With rev-vdW-DF2, we obtain for CdLi2SiSe4 in I-42m, #121 an atomic volume of 24.0 Å³ per atom.

Calculations on CuPdBiSe3 in P212121 with PET-MAD-S 1.6 (machine-learned potential) yield an atomic volume of 23.2 Å³ per atom. In the lab, it shows a volume of 22.66 Å³/atom (diffraction).